Computed values

When Ba$_{2}$ZnSi$_{2}$O$_{7}$ (No. 15) is calculated with HSE06+D3, the calculated least direct gap is 6.20 eV.

As measured, OsSb2 (Pnnm) has a volume of 20.95 Å³/atom (diffraction). We ran optB88-vdW on marcasite-type osmium diantimonide and found that its volume is 22.2 Å³ per atom.

We ran r2SCAN+D4 on spinel zinc cobaltite (remark: the highest polar mode's) and found that its TO phonon at Γ is 670 cm⁻¹.

When YInO3 (P63cm) is measured, the static permittivity is 10 (hexagonal, 298 K, impedance analysis). When YInO3 (P63cm) is calculated with LDA, the static dielectric constant is 12.6.

Experimentally, EuB6 (Pm-3m) has a = 4.17 Å (cubic). We ran PBEsol on europium hexaboride (EuB$_{6}$) (No. 221) and found that its lattice constant a is 4.126 Å.

We ran r2SCAN, corrected for spin-orbit coupling on BaCuTeF (No. 129) and found that its formation energy is -2.13 eV per atom.

In the lab, B4C (R-3m) shows a cohesive energy of 3020 kJ/mol. We ran r2SCAN+rVV10 on rhombohedral tetraboron carbide (No. 166) and found that its cohesive energy is 6.63 eV per atom.

Experimentally, MnB (Pnma) has a formation enthalpy of -75.3 kJ/mol (orthorhombic, 298.15 K). When beta-manganese monoboride is calculated with PBE, the formation energy is -0.49 eV per atom.

We ran HSEsol on antifluorite dipotassium monoxide and found that its calculated band gap is 3.22 eV.

Experiment gives Cs2AgBiBr6 (Fm-3m) a Young's modulus of 22.6 GPa, a C11 of 40.2 GPa (single crystal, 293 K, Brillouin light scattering) and a C12 of 17.6 GPa (by inelastic x-ray scattering, on a single crystal). We ran LDA on caesium silver bismuth bromide (Cs$_{2}$AgBiBr$_{6}$) (No. 225) and found that its isotropic shear modulus is 11.3 GPa, its isotropic Young's modulus is 30.4 GPa, its isotropic Poisson's ratio is 0.346, its elastic constant C11 is 59.1 GPa, its elastic constant C12 is 20.0 GPa and its elastic constant C13 is 20.0 GPa.

Experiment gives ScAl3 (Pm-3m) a = 4.1 Å (Cu3Au type). When L12 ScAl3 (Pm-3m) is calculated with vdW-DF3-opt2, the lattice constant a is 4.086 Å.

As measured, NaAl11O17 (P63/mmc) has a C33 of 230 GPa (beta alumina, single crystal, optical interferometry), a C44 of 50 GPa (beta alumina, single crystal, inelastic neutron scattering) and a C66 of 108 GPa (beta alumina, single crystal, optical interferometry). When sodium β-alumina (NaAl$_{11}$O$_{17}$) (No. 194) is calculated with rVV10, the elastic constant C33 is 249 GPa, the elastic constant C44 is 35.4 GPa and the elastic constant C66 is 93.0 GPa.

We ran B3LYP on CaB$_{3}$O$_{3}$(OH)$_{5}$·4H$_{2}$O (No. 14) and found that its calculated band gap is 6.92 eV.

Experimentally, ScNi2 (Fd-3m) has a volume of 13.72 Å³/atom (diffraction). When ScNi2 (Fd-3m) is calculated with AM05, the volume is 13.2 Å³ per atom.

In experiments on Y2Ti2O7 (Fd-3m), the C11 is 329.5 GPa (single crystal, resonant ultrasound spectroscopy). We ran PBE+D3 on pyrochlore yttrium dititanate and found that its isotropic shear modulus is 104 GPa, its isotropic Young's modulus is 264 GPa, its isotropic Poisson's ratio is 0.272, its elastic constant C11 is 343 GPa, its elastic constant C12 is 118 GPa and its elastic constant C13 is 118 GPa.

Experiment gives Cu2MnAl (Fm-3m) a = 5.968 Å. When Cu$_{2}$MnAl Heusler alloy (No. 225) is calculated with r2SCAN, the lattice constant a is 5.907 Å.

Experiment gives Mg2Cu (Fddd) a = 5.284, b = 9.07, c = 18.25 Å (diffraction, on the paper's own axes). We ran AM05 on Mg$_{2}$Cu (No. 70) and found that its lattice constant a is 5.230 Å, its lattice constant b is 8.928 Å and its lattice constant c is 18.206 Å.

We ran HSEsol on 1T-nickel ditelluride and found that its spin moment of Ni is 0.53 μB.

When CeO2 (Fm-3m) is measured, the static permittivity is 21.2. We ran r2SCAN on ceria (ceric oxide) (No. 225) and found that its static dielectric constant is 28.5.

When selenium(IV) chloride (SeCl$_{4}$) (No. 15) is calculated with LDA, the calculated least direct gap is 2.68 eV.

Experimentally, FeCr2O4 (Fd-3m) has a volume of 10.50 Å³/atom (diffraction). When ferrous chromite (FeCr$_{2}$O$_{4}$) (No. 227) is calculated with r2SCANh, the volume is 10.4 Å³ per atom.

In experiments on MgO (Fm-3m), the zone-centre TO phonon is 401 cm⁻¹ (cubic). We ran rVV10 on magnesium monoxide (MgO) (No. 225) and found that its TO phonon at Γ is 369 cm⁻¹.

We ran PBE on lithium strontium hexafluoroaluminate (LiSAF) and found that its formation energy is -3.58 eV per atom.

In the lab, Cu2CdGeS4 (Pmn21) shows a = 7.705 Å (powder X-ray diffraction, on the paper's own axes). When wurtzite-stannite Cu2CdGeS4 (Pmn21) is calculated with r2SCAN+D3, the lattice constant a is 7.656 Å, the lattice constant b is 6.495 Å and the lattice constant c is 6.261 Å.